Simulation summary

WMoS2Se2 in P-6m2, hexagonal was studied in PBE+D3(BJ), where its volume equals 18.5 Å³/atom.

ordered Hf0.5Zr0.5N in P4/mmm, tetragonal ((001)-plane biaxial strain: +0.8%) was studied in PBE, where its volume equals 12.2 Å³/atom.

Within WC, rutile-type VF2 ((001)-plane biaxial strain: +1%) is found to have a volume of 12.3 Å³/atom. In the lab, unstrained VF2 (P42/mnm) shows a volume of 12.44 Å³/atom (diffraction).

Within PBEsol, ordered Ge0.5Si2.5N4 in R-3m, rhombohedral is found to have a volume of 8.6 Å³/atom.

Within MACE-MPA-0 (machine-learned potential), PbCdSSe in R3m, rhombohedral (uniaxial strain ε = +2% along [0001]) is found to have a volume of 25.4 Å³/atom.

Within PBEsol, Na4LiF5 in I4/mmm is found to have a volume of 11.8 Å³/atom.

Nb2CAs MAX phase in P63/mmc (-2.4% biaxial strain in the (0001) plane) was studied in PBEsol, where its volume equals 13.7 Å³/atom.

VReS4 in P-6m2 (at 6 GPa) was studied in r²SCAN+rVV10, where its volume equals 15.7 Å³/atom.

Within PBEsol, MgZn3O4 in Pmm2 (at 20 GPa) is found to have a volume of 10.6 Å³/atom.

RuIrGeSi in P4mm, tetragonal was studied in PBE, where its volume equals 13.8 Å³/atom.

Within r2SCAN, GeSi2O6 in C222, orthorhombic is found to have a volume of 14.5 Å³/atom.

Within PBEsol, TiNbC2 in P4/mmm, tetragonal is found to have a volume of 10.5 Å³/atom.

BaCaZr2O6 in Amm2, orthorhombic was studied in rigid-ion Morse (force field), where its volume equals 14.4 Å³/atom.

zinc-blende GaN (uniaxial strain ε = +0.75% along [001]) was studied in PBE, where its volume equals 11.8 Å³/atom. In experiments on unstrained GaN (P63mc), the volume is 11.52 Å³/atom (diffraction).

GeO2 in R32, rhombohedral was studied in PBE, where its volume equals 19.4 Å³/atom. Experiment gives GeO2 (P42/mnm) a volume of 9.26 Å³/atom (diffraction).

Within MACE-MPA-0 (machine-learned potential), ordered W0.5Mo0.5N in P3m1, trigonal is found to have a volume of 11.8 Å³/atom.

rock-salt MgS in Fm-3m, cubic was studied in SCAN, where its volume equals 17.4 Å³/atom. In experiments on it, the volume is 17.61 Å³/atom (diffraction).

Within PBEsol, ZrWO5 in I4mm, tetragonal (at 1.5 gigapascals) is found to have a volume of 19.3 Å³/atom.

α-BiB3O6 in C2, monoclinic (uniaxial strain ε = -2.4% along [001]) was studied in PBE (remark: doubtful: it relaxed to a cell whose proportions differ from the given one's by over 8%), where its volume equals 12.1 Å³/atom. When unstrained BiB3O6 (C2) is measured, the volume is 11.13 Å³/atom (diffraction).

YNi2B2C in I4/mmm was studied in PET-OMat-S (machine-learned potential), where its volume equals 10.9 Å³/atom.

InB3N4 in Pmm2, orthorhombic (at 1.5 gigapascals) was studied in rev-vdW-DF2, where its volume equals 10.0 Å³/atom.

Ga2AlAs3 in P-4m2, tetragonal ((110)-plane biaxial strain: +3%) was studied in GFN1-xTB (tight binding), where its volume equals 23.8 Å³/atom.

Within PBE, Ge2Sn in P-3m1, trigonal is found to have a volume of 28.1 Å³/atom.

Within optB88-vdW, ordered Hf0.5Ti0.5S2 in P-3m1, trigonal ((0001)-plane biaxial strain: +1%) is found to have a volume of 21.2 Å³/atom.